According to DFT-LDA, SnHfO4 (F-43m, cubic) has a volume of 28.8 Å³ per atom.

At the DFT-LDA level, BiSb3Te6 (R3m, rhombohedral) (-1.5% biaxial strain in the (0001) plane) shows a volume of 31.4 Å³ per atom.

According to GFN1-xTB (tight binding), ordered PbS0.2Te0.8 (I4/mmm, tetragonal) (at 2 GPa) has a volume of 28.1 Å³ per atom.

According to PET-MAD-S 1.6 (machine-learned potential), cubic perovskite BaSnO3 (+3% biaxial strain in the (111) plane) has a volume of 14.7 Å³ per atom. As measured, unstrained BaSnO3 (Pm-3m) has a volume of 13.87 Å³/atom (diffraction).